DFT-LDA run on ZrNCl (space group R-3m, no. 166) finished: theoretical E_g^dir = 2.068 eV; vs experiment: smallest direct gap 3.4 eV (at an unstated temperature, by optical absorption)
DFT-LDA run on Hg2Zn2Se2TeS (space group R3m), (11-20) surface, 4.3 Å film finished: theoretical E_g^dir = 1.716 eV
HSE06@PBE run on Ba2ZrS4 (space group I4/mmm), (100) surface, 12.3 Å film finished: theoretical E_g^dir = 2.083 eV
LAK run on Mg2CdZnS4 (space group R-3m), (11-20) surface, 9.2 Å film finished: theoretical E_g^dir = 1.471 eV